Computed values

[MS-B86bl] CsSrGaCl₆ (P312, #149): calculated band-gap energy = 4.07 eV
[LDA] Sn2Si7C (R3m), +0.75% biaxial strain in the (0001) plane: calculated band-gap energy = 0.00 eV
[HISS] In₂GaPAs₂ (I4̄m2, #119): calculated band-gap energy = 1.19 eV
[HSE] TiO (P-62m), -0.8% biaxial strain in the (10-10) plane: calculated band-gap energy = 0.00 eV
[GGA-PBEsol] La₄LuSc₃O₁₂ (P1̄, #2): calculated band-gap energy = 3.78 eV
[GGA-PBEsol] 9R-ZnS: calculated band-gap energy = 2.13 eV [expt.: ZnS (β, F-43m): band gap = 3.66 eV]
[r²SCAN] hexagonal β-CuCNS, -0.5% (101̄0) biaxial strain: calculated band-gap energy = 2.17 eV [expt.: unstrained CuCNS (P63mc): band gap = 3.6 eV]
[mTASK] Hf₃N₄ (R3̄m, #166): calculated band-gap energy = 1.94 eV [expt.: Hf3N4 (I-43d): band gap = 1.8 eV (at an unstated temperature, by x-ray absorption and emission)]